First-principles data

At the DFT (PBEsol) level, Mo2CoNiSi2 [R-3m] (remark: doubtful) shows a net magnetic moment of 0.30 μB/atom.

According to DFT (r2SCAN), MnIr$_2$Au [Pmm2] (in the MnCo$_2$Au lattice) has a net magnetic moment of 1.01 μB/atom.

At the DFT (PBEsol) level, ordered Hf$_{0.5}$Zr$_{0.5}$Mo$_{0.5}$W$_{0.5}$O$_4$ [P2] shows a net magnetic moment of 0.28 μB/atom.

At the DFT (PBE) level, Co$_4$Ni$_3$Cu [Pmmm] shows a net magnetic moment of 1.10 μB/atom.

At the DFT (r2SCAN) level, Co$_7$Ir$_3$ [P3m1] shows a net magnetic moment of 1.46 μB/atom.

According to DFT (r2SCAN), rock-salt TmAs [Fm-3m] has a net magnetic moment of 0.88 μB/atom.

At the TPSS level, Ni [Fm-3m] (spins ferromagnetic) shows a net magnetic moment of 0.63 μB/atom. Measurements on Ni (Fm-3m) find a saturation moment per atom of 0.606 μB (extrapolated to 0 K).

At the optB88-vdW level, CoPt$_2$Ni [Cm] shows a net magnetic moment of 0.81 μB/atom.

According to HSEsol, a two-dimensional crystal of MnPTe$_3$ has a net magnetic moment of 0.20 μB/atom.

According to DFT (r2SCAN), TlCr2CoO6 [C2/m] has a net magnetic moment of 0.00 μB/atom.

According to DFT (PBEsol), La$_2$RuAlO$_6$ [R$\bar{3}$] (-1% strain applied along the [0001] axis) has a net magnetic moment of 0.10 μB/atom.

According to LAK, CrPbO$_4$ [Cmmm] (+1% (001) biaxial strain) has a net magnetic moment of 0.33 μB/atom.

According to DFT (PBE), MnSnNP [P3m1] (+1% uniaxial strain along [1-100], other dimensions held) has a net magnetic moment of 0.55 μB/atom.

At the DFT (r2SCAN) level, Li$_2$CrF$_5$ [C2/c] shows a net magnetic moment of 0.38 μB/atom.

At the DFT-LDA level, Mn$_3$Al [Fm$\bar{3}$m] (remark: not the ground state) shows a net magnetic moment of 0.43 μB/atom.

At the DFT (PBE) level, TiTaO4 [R-3m] shows a net magnetic moment of 0.17 μB/atom.

According to DFT (PBEsol), C14 ScFe$_2$ [P6$_3$/mmc] (AFM, alternating (11$\bar{2}$0) planes) (remark: doubtful) has a net magnetic moment of 0.12 μB/atom. Experimentally, ScFe2 (P63/mmc) has a net moment of 0.967 μB/atom (at 4.2 K, by magnetometry).

At the mBJ level, Li$_2$MnV$_3$O$_8$ [R3m] (4 GPa) shows a net magnetic moment of 0.57 μB/atom.

According to DFT (PBEsol), MnFePd$_6$ [Fm$\bar{3}$m] (+3% biaxial strain in (001), no Poisson relaxation) has a net magnetic moment of 1.13 μB/atom.

At the DFT (PBE) level, LiCr$_2$InF$_8$ [I422] (+2.4% biaxial strain in (001), no Poisson relaxation) shows a net magnetic moment of 0.67 μB/atom.

At the WC level, PdNi$_2$ [Immm] (+1.5% strain applied along the [001] axis) shows a net magnetic moment of 0.59 μB/atom.

According to RPBE+U, Cs$_2$MoHgF$_6$ [Fm$\bar{3}$m] has a net magnetic moment of 0.20 μB/atom.

At the DFT (PBE) level, Ti$_3$Fe$_3$B [Fd$\bar{3}$m] shows a net magnetic moment of 0.57 μB/atom.

According to DFT (PBEsol), Fe2OS [R-3m] (remark: not the ground state) has a net magnetic moment of 1.59 μB/atom.